{"formula": "Au3Ag2Sn", "sg": "#12", "xc": "PET-MAD-S 1.6 (machine-learned potential)", "volume per atom [A^3/atom]": 18.7}
{"formula": "In2S3", "sg": "R-3m", "xc": "LDA", "volume per atom [A^3/atom]": 21.3, "experimental value": "In2S3 (R-3c): volume = 21.83 Å³/atom (diffraction)"}